Benchmark for CsPrCdSe3 (Cmcm)

Density: calculated: r2SCAN+rVV10 5.26 g/cm³; GGA-PBEsol 5.4 g/cm³ | lab: 5.318 g/cm³ (orthorhombic, 153 K, calculated from X-ray cell)
Volume: calculated: MACE-MPA-0 (machine-learned potential) 34.57 Å³/atom; GGA-PBEsol 31.94 Å³/atom; PET-OMat-S (machine-learned potential) 34.91 Å³/atom; r2SCAN+rVV10 32.81 Å³/atom | lab: 32.43 Å³/atom (153 K, diffraction)